| compound | symmetry | system | theory | remark | top zone-centre optical mode [cm-1] | measured |
|---|---|---|---|---|---|---|
| monoclinic In2SbBr | No. 8 | - | PBE+D3(BJ) | without LO-TO splitting | 173 | - |
| trigonal Mg2ZnO3 | No. 164 | biaxially strained by +2% in the (0001) plane | revPBE+U+D4 | without LO-TO splitting | 611 | - |
| trigonal InGaP2 | No. 156 | - | GGA-PBE | without LO-TO splitting | 338 | InGaP2 (alloy, F-43m): highest zone-centre phonon = 372 cm⁻¹ (infrared transmission) |
| tetragonal HfTiN2 | No. 123 | biaxially strained by +1.5% in the (001) plane | PET-OMat-S (machine-learned potential) | without LO-TO splitting | 543 | - |
| rhombohedral CdSnPBi | No. 160 | at the lattice parameters of CdSnPSb | PET-OMat-S (machine-learned potential) | without LO-TO splitting | 300 | - |
| tetragonal Ba3GeO5 | No. 140 | - | DFT-LDA | without LO-TO splitting | 750 | - |
| rhombohedral magnesium hafnate | No. 161 | - | GGA-PBEsol | without LO-TO splitting | 760 | - |
| trigonal CoAuIn3 | No. 156 | - | MACE-MPA-0 (machine-learned potential) | without LO-TO splitting | 181 | - |
| cubic Co4Mn3Al | No. 229 | - | MACE-MPA-0 (machine-learned potential) | without LO-TO splitting | 365 | - |
| Li2ZnCdP2 | P-4m2 | -1% uniaxial strain along [100] | CHGNet 0.3.0 (machine-learned potential) | without LO-TO splitting | 314 | - |
| rhombohedral Sc2InAlN4 | No. 166 | -2% strain applied along the [0001] axis | GGA-PBEsol | without LO-TO splitting | 679 | - |
| Zr2N2O | P21/m | +3% biaxial strain in the (001) plane | GGA-PBE | without LO-TO splitting | 646 | - |
| β-Si3N4 | P63/m | started as P63/m | GGA-PBEsol | without LO-TO splitting | 1043 | highest zone-centre phonon = 1047 cm⁻¹ (Raman) |
| trigonal TiSnS3Se | No. 156 | biaxially strained by +2.4% in the (0001) plane | MACE-MPA-0+D3(BJ) (machine-learned potential) | without LO-TO splitting | 339 | - |
| FeCoB2 | I-4m2 | - | SevenNet-l3i5 (machine-learned potential) | without LO-TO splitting | 639 | - |
| rhombohedral ScGaMgO4 | No. 160 | - | MACE-MPA-0 (machine-learned potential) | without LO-TO splitting | 618 | - |
| ZrSnSe4 | - | freestanding sheet, isotropic in-plane strain of +1.5% | GGA-PBE | without LO-TO splitting | 221 | - |
| cinnabar mercury telluride | - | +2.25% biaxial strain parallel to (0001), zero out-of-plane strain | GGA-PBEsol | without LO-TO splitting | 165 | HgTe (zinc blende, F-43m): highest zone-centre phonon = 116 cm⁻¹ (film, 1.5 K, resonant Raman scattering) |
| tetragonal TaRhCo2 | No. 123 | +1.5% biaxial strain parallel to (100), zero out-of-plane strain | GGA-PBEsol | without LO-TO splitting | 240 | - |
| rhombohedral antimony | - | -2.25% uniaxial deformation along [1-100], cell otherwise fixed | GGA-PBE | without LO-TO splitting | 146 | unstrained Sb (A7 (Sb-I), R-3m): highest zone-centre phonon = 149.8 cm⁻¹ (300 K, Raman spectroscopy) |
| tetragonal ZnSnO2 | No. 99 | - | SevenNet-0+D3(BJ) (machine-learned potential) | doubtful: it relaxed to a cell whose proportions differ from the given one's by over 8%; without LO-TO splitting | 472 | - |
| SnGeO4 | Cmmm | +2.4% uniaxial strain along [010], other dimensions held | PET-OMat-S (machine-learned potential) | without LO-TO splitting | 711 | - |
| cubic ruthenium diselenide | No. 205 | - | SevenNet-l3i5 (machine-learned potential) | without LO-TO splitting | 252 | - |
| orthorhombic Sr2PdO3 | No. 71 | biaxially strained by +0.75% in the (100) plane | GGA-PBE | without LO-TO splitting | 565 | - |
| hexagonal silica | No. 179 | - | GGA-PBEsol | without LO-TO splitting | 1239 | SiO2 (P42/mnm): highest zone-centre phonon = 966.2 cm⁻¹ (Raman) |
| SrCaZr2O6 | P4/mmm | - | rigid-ion Morse (force field) | without LO-TO splitting | 920 | - |
| orthorhombic CuInSn2O6 | No. 25 | - | MACE-MPA-0 (machine-learned potential) | without LO-TO splitting | 606 | - |
| orthorhombic Ge7Si | No. 25 | biaxially strained by -1.5% in the (100) plane | GFN1-xTB (tight binding) | without LO-TO splitting | 318 | - |
| rhombohedral carbon | No. 148 | - | GFN1-xTB (tight binding) | without LO-TO splitting | 1284 | C (diamond, Fd-3m): highest zone-centre phonon = 1332 cm⁻¹ (single crystal, T2g, Raman) |
| monoclinic Ti2Nb3CrN6 | No. 8 | - | PET-OMat-S (machine-learned potential) | without LO-TO splitting | 604 | - |
| cubic Cu3AgCl4 | No. 215 | - | DFT-LDA | without LO-TO splitting | 264 | - |
| α-Sn | Fd-3m | - | GFN1-xTB (tight binding) | without LO-TO splitting | 215 | Sn (diamond cubic (alpha-Sn), Fd-3m): highest zone-centre phonon = 198 cm⁻¹ (film, 300 K, Raman spectroscopy) |